compound  space group  system  method  remark  result  lab value
dwornikite (H<sub>2</sub>NiSO<sub>5</sub>)  -  -  GGA-PBE  -  volume 10 Å^3/atom  volume = 9.52 Å³/atom (273 K, diffraction)
niobium diboride  -  slab model of the (11-20) surface, thickness of about 9 Å, with substitution of the outermost Nb by W  GGA-PBE  -  work function φ 5.4 eV  -
MoVS4  P-3m1  P substituting for S (site 3 of 4), 4.17% P  r²SCAN  -  electronic density of states near the Fermi level (within about 0.4 eV) 0.199 states/eV per atom; spin polarisation of the electronic states near the Fermi level -7.09 %; total spin magnetic moment of the cell 5.446 μB; maximum local spin moment 0.971 μB  -
rock-salt lead(II) selenide  Fm-3m, no. 225  (110)-oriented surface, slab thickness = 8.8 Å  r2SCAN+rVV10  doubtful: it includes the strain energy of another functional's geometry  surface energy per unit area 0.5 J m-2  -